First-principles data

rhombohedral barium palladium gallium arsenide (Ba2Pd6GaAs) (R-3m) (uniaxially strained by -1% along [0001]) was studied in MACE-MPA-0 (machine-learned potential), where its energy relative to the unstrained cell equals 0.286 meV/atom and its uniaxial stress, positive in tension equals -0.409 GPa. orthorhombic HfRh5 intermetallic (Cmmm) (under 8 GPa pressure) was studied in LAK, where its density of states within about 0.2 eV of the Fermi level equals 0.973 states/eV per atom. Within MACE-MPA-0 (machine-learned potential), FeMg6Ge2 (P-62m) is found to have a bulk modulus of 51 GPa. tetragonal cerium zinc nickel nitride (Ce2ZnNiN) (P4/mmm) was studied in PBEsol, where its lowest optical phonon at the zone centre (negative if imaginary) equals -39.84 cm⁻¹. tetragonal zirconium copper germanide (ZrCuGe) (P4/nmm) was studied in vdW-DF2, where its density of states within about 0.2 eV of the Fermi level equals 0.398 states/eV per atom. tetragonal TaNbCo5Ni intermetallic (P4/mmm) was studied in PET-OMat-S (machine-learned potential), where its volume equals 12.1 Å³ per atom. pyrochlore In2Ge2O7 (+1.5% (111) biaxial strain, out-of-plane dimension fixed) was studied in PBEsol, where its energy relative to the unstrained cell equals 6.178 meV/atom and its mean in-plane stress, positive in tension equals 6.470 GPa. Within SOGGA, tetragonal CoFe3Ni4 intermetallic (P4/mmm) (under +3% shear between [100] and [001]) is found to have a density of states within about 0.2 eV of the Fermi level of 0.753 states/eV per atom, a spin polarisation near the Fermi level of -45.34 % and a largest spin moment on one atom of 2.523 μB. Within r2SCAN, orthorhombic ordered ZrTa0.5Nb0.5Ge (Immm) ((001) biaxial strain, ε = +1.2%) is found to have a lattice constant a of 3.893 Å, a lattice constant b of 3.939 Å, a lattice constant c of 14.83 Å, a density of 8.784 g/cm³, a mean distance to the nearest neighbour of 2.791 Å and a shortest distance from Zr to its first shell of neighbours of 2.816 Å. Within HSE06, tetragonal yttrium manganese iridium arsenide (Y2MnIr4As3) (P-4m2) (remark: not the ground state) is found to have a magnetic moment of 0.40 μB per atom. Within PBEsol, orthorhombic MnFePtNi5 intermetallic (Amm2) is found to have a density of states within about 0.2 eV of the Fermi level of 0.748 states/eV per atom, a spin polarisation near the Fermi level of -28.46 %, a shear modulus (Hill average) of 107.4 GPa, a Young's modulus (Hill average) of 277.1 GPa, a largest spin moment on one atom of 3.273 μB and a Poisson's ratio (Hill average) of 0.290. BAl4P4As (I-4) was studied in MACE-MPA-0 (machine-learned potential), where its formation energy equals -0.45 eV per atom. Within rVV10, orthorhombic CTe2 (Pbcn) (under 0.5 GPa pressure) is found to have a volume of 32.2 Å³ per atom. Experiment gives CdTiO3 (Pnma) a band gap of 2.8 eV (powder, diffuse reflectance). Within M08-SO, CdTiO3 (Pnma) is found to have a theoretical band gap of 7.02 eV. Within EAM (force field), A15 Zr3Au ((111) biaxial strain, ε = +1.5%) is found to have an energy relative to the unstrained cell of 0.151 meV/atom and a mean in-plane stress, positive in tension of 0.036 GPa. Within r2SCAN, orthorhombic GeRuSi (Pnma) is found to have a formation energy of -0.24 eV per atom. Experiment gives YNbO4 (C2/c) a band gap of 4.1 eV (powder, absorption edge and luminescence excitation). Within HISS, fergusonite YNbO4 (C2/c) is found to have a theoretical band gap of 6.07 eV. Within HSE06, SrB2PtO6 (R-3) (-3.6% biaxial strain in the (0001) plane) is found to have an electron effective mass of 1.79 electron masses. Within r2SCAN, triclinic Cu2CdGeSeS3 (P1) is found to have a formation energy of -0.48 eV per atom. Experiment gives Cu4O3 (I41/amd) a band gap of 1.5 eV (film, optical absorption). Within LAK, Cu4O3 (I41/amd) (remark: doubtful: the gap is so narrow that the bands may be crossed or inverted) is found to have a theoretical band gap of 0.14 eV. TiWS2Se2 (P-3m1) (+0.5% biaxial strain in the (0001) plane) was studied in GFN1-xTB (tight binding) (remark: doubtful: it relaxed to a cell whose proportions differ from the given one's by over 8%), where its density of states within about 0.4 eV of the Fermi level equals 0.627 states/eV per atom, its energy relative to the unstrained cell equals 0.558 meV/atom and its mean in-plane stress, positive in tension equals 0.852 GPa. Within HISS, monoclinic C8H12 (C2/c) (under 2 GPa pressure) (remark: doubtful) is found to have an electron effective mass of 1.20 electron masses. Within LAK, tetragonal ScIrCo2 intermetallic (P4/mmm) (cell parameters taken from ScIrRh2) is found to have a magnetic moment of 0.90 μB per atom. tetragonal Ba2OSe (P4/nmm) was studied in HSEsol, where its theoretical smallest direct gap equals 3.001 eV.